First-principles data

When In2Si2O7 (Fd-3m) (at 6 GPa) is calculated with DFT-PBEsol, the volume is 9.4 Å³ per atom. In experiments on In2Si2O7 (C2/m) at ambient pressure, the volume is 11.89 Å³/atom (300 K, diffraction).
When ordered Na0.5Li0.5C (#44) (+1% biaxial strain in the (010) plane) is calculated with DFT-PBE (remark: doubtful), the harmonic average of the effective mass of holes over crystal directions is 2.066 m_e.
When tetragonal TiH2 is calculated with DFT-PBE (remark: doubtful: it includes the strain energy of another functional's geometry), the energy relative to the fluorite phase is -1.20 meV/atom.
We ran MACE-MPA-0+D3(BJ) (machine-learned potential) on Hf3GeO8 (#12) and found that its formation energy per atom is -3.24 eV per atom.
We ran DFT-PBE on KAsF6 (#148) (remark: doubtful) and found that its harmonic average of the effective mass of holes over crystal directions is 8.498 m_e.
When Pb4SnS5 (#139) is calculated with DFT-PBEsol, the formation energy per atom is -0.53 eV per atom.
We ran DFT (LDA) on Zn4WO7 (#216) and found that its calculated lowest direct bandgap is 2.812 eV.
When ordered Ge1.5Si1.5N4 (#6) (-1.5% biaxial strain in the (001) plane) is calculated with MACE-MPA-0 (machine-learned potential), the strain energy E_s is 6.233 meV/atom and the half-trace of the in-plane stress tensor (compression negative) is -5.841 GPa.
When thortveitite-type In2Ge2O7 (at 15 GPa) is calculated with PET-OMAD-S (machine-learned potential), the volume is 11.7 Å³ per atom. When In2Ge2O7 (C2/m) at ambient pressure is measured, the volume is 12.54 Å³/atom (diffraction).
When ThRh2 (#194) (at 4.5 GPa) is calculated with DFT-r2SCAN, the calculated electronic band gap is 0.00 eV.
We ran rev-vdW-DF2 on PbSi2S (#8) (at 4.5 GPa) and found that its mass density is 6.013 g cm⁻³, its mean nearest-neighbour distance is 2.400 Å, its shortest center-to-vertex distance in the Si coordination polyhedron is 2.161 Å, its largest Si–ligand distance in the first coordination shell is 3.208 Å and its volume change is -17.52 %.
When vacancy-ordered double perovskite Cs2PbCl6 (+2.25% uniaxial strain along [111]) is calculated with HSE06@PBE, the calculated lowest direct bandgap is 2.559 eV.
When PbSiCl6 (P312) (+0.75% shear strain between [11-20] and [0001]) is calculated with HSE06@PBE, the calculated lowest direct bandgap is 4.755 eV.
When ordered Sn0.2Ge0.8Se0.2Te0.8 (#160) (-2.4% biaxial strain in the (0001) plane) is calculated with rVV10, the volume is 28.8 Å³ per atom.
We ran TPSS on CsO3Cl (#11) and found that its calculated lowest direct bandgap is 5.808 eV.
We ran DFT-PBE on ordered Ba0.5Sr0.5Cd2Sb2 (#10) and found that its K_0 is 36 GPa.